When W2Se3Te (P3m1) is calculated with rev-vdW-DF2, the lattice constant a is 3.359 Å and the lattice constant c is 13.35 Å.

We ran PBEsol on Ga at the Fe position in AlFeCo2 (Fm-3m) (1 in every 8 substituted) and found that its lattice constant a is 5.630 Å, its mean distance from the doped site to its 8 nearest neighbours is 2.462 Å and its change in volume per atom is 0.249 %.

When Tl2As2SnS6 (P-3) is measured, a = 6.706 Å (single crystal, 293 K, single-crystal X-ray diffraction). We ran PBE on erniggliite (Tl2As2SnS6) and found that its lattice constant a is 6.766 Å and its lattice constant c is 7.496 Å.

When Si substituting for Ga in In2GaAlN4 (Pm) (1 in 4) is calculated with PBE, the lattice constant a is 5.465 Å, the lattice constant b is 3.331 Å, the lattice constant c is 5.864 Å, the mean distance from the doped site to its 4 nearest neighbours is 1.794 Å and the change in volume per atom is -0.710 %.

When C substituting for Ge in GeSi9 (I-4) (1 in 4) is calculated with r2SCAN, the lattice constant a is 8.531 Å, the lattice constant c is 5.399 Å, the mean distance from the doped site to its 4 nearest neighbours is 2.000 Å and the change in volume per atom is -3.421 %.

When Sb substituting for Pb in rock-salt PbTe (Fm-3m) (25% Sb) is calculated with PBEsol, the lattice constant a is 6.385 Å, the mean distance from the doped site to its 6 nearest neighbours is 3.193 Å and the change in volume per atom is -2.361 %.

When Pt2B (P63/mmc) is calculated with PBE, the lattice constant a is 2.940 Å, the lattice constant c is 10.42 Å, the density is 17.07 g/cm³, the mean distance to the nearest neighbour is 2.198 Å and the shortest distance between two atoms is 2.198 Å.

We ran PBEsol on GaAl5N6 (P31m) and found that its lattice constant a is 5.409 Å and its lattice constant c is 5.025 Å.

We ran r2SCAN on Cu at the Ni position in B20 NiSi (P213) (12.5% Cu substitution) and found that its lattice constant a is 4.495 Å, its mean distance from the doped site to its 7 nearest neighbours is 2.465 Å and its change in volume per atom is 1.964 %.

We ran PBEsol on Pb2STe (R-3m) and found that its lattice constant a is 4.364 Å and its lattice constant c is 21.32 Å.

We ran r2SCAN on Ga4In3P2As5 (R3m) and found that its lattice constant a is 4.097 Å and its lattice constant c is 70.53 Å.

We ran r2SCAN on Ge substituting for As (site 1 of 6) in Ga7AlAs8 (Pm) (1 in 16) and found that its lattice constant a is 6.611 Å, its lattice constant b is 7.963 Å, its lattice constant c is 6.927 Å, its mean distance from the doped site to its 4 nearest neighbours is 2.421 Å and its change in volume per atom is 0.107 %.

Measurements on BiBr3 (P21/c) find a density of 5720 kg/m³, or 5.72 g/cm³ (298 K). We ran PBE+D3(BJ) on BiBr3 (P-31m) and found that its lattice constant a is 7.134 Å, its lattice constant c is 6.416 Å, its density is 5.269 g/cm³, its mean distance to the nearest neighbour is 2.889 Å and its mean spacing of the layers is 6.416 Å.

When Cd substituting for Ga in Ti2GaC MAX phase (P63/mmc) (1 in 8) is calculated with PBEsol, the lattice constant a is 3.048 Å, the lattice constant c is 13.44 Å, the mean distance from the doped site to its 12 nearest neighbours is 2.964 Å and the change in volume per atom is 1.275 %.

We ran PBEsol on a 2D sheet of ZrHfP2Cl2 and found that its lattice constant a is 3.688 Å, its lattice constant b is 6.547 Å, its mean distance to the nearest neighbour is 2.546 Å, its height between the outermost atoms is 2.958 Å and its mean distance from Cl to its 3 nearest neighbours is 2.700 Å.

When Ge substituting for Si (site 1 of 4) in ZrTi2PtSi4 (Pm) (1 in 16) is calculated with PBEsol, the lattice constant a is 5.166 Å, the lattice constant b is 3.781 Å, the lattice constant c is 6.277 Å, the mean distance from the doped site to its 10 nearest neighbours is 2.677 Å and the change in volume per atom is 0.536 %.